DFT results

Ga3Al4As7 in Cm, Sn substituting for Ga (site 2 of 3), 1 in 9 by PBE (remark: doubtful) => substitutional energy 1.22 eV
2H-PbI2, two-dimensional crystal, 2 layers thick by r2SCAN+D3(BJ) => electron affinity χ 3.74 eV
In2TeSe in P3m1, sheet, 3 layers by PBEsol+D3 => computed Eg 0.57 eV
MnP-type RhGe by PBEsol => volume 14.8 Å3/atom; vs experiment: volume = 15.01 Å³/atom (diffraction)
zinc-blende ZnSe in F-43m by PET-MAD-S 1.6 (machine-learned potential) => highest zone-center phonon frequency of the computed cell 210.9 cm-1
InLaSr2 in No. 225 by PBE => average DOS within approximately ±0.4 eV of the Fermi level 1.567 states/eV per atom, elastic constant C11 12.00 GPa, elastic constant C12 25.03 GPa, elastic constant C44 18.80 GPa, highest zone-center phonon frequency of the computed cell 99.59 cm-1
Mg3P2(11-20) slab in No. 164, 10.3 Å thin film by vdW-DF-cx (remark: doubtful: it includes the strain energy of another functional's geometry) => surface energy γ 1.10 J/m²
Hf2TiSe6 in R-3 by PBE+D3(BJ) => E_form -1.25 eV atom⁻¹
Mo2WTaS8 in No. 25 by r2SCAN+SOC => average DOS within approximately ±0.4 eV of the Fermi level 0.247 states/eV per atom
In2Sn2Au in No. 21, arsenic replacing indium (As_In) (site 2 of 2), doped with 25% arsenic by PBEsol => average DOS within approximately ±0.4 eV of the Fermi level 0.408 states/eV per atom
ZnI2, two-dimensional crystal by HSE06 => ionization energy 6.79 eV
RbSn2AsBr2 in P-6m2, Se substituting for Br, 1 in 8 by r2SCAN => cell length a 4.224 Å, c-axis lattice parameter 12.49 Å, ⟨d⟩ from the doped site to its 6 NNs 3.272 Å, volume change per atom -0.704 %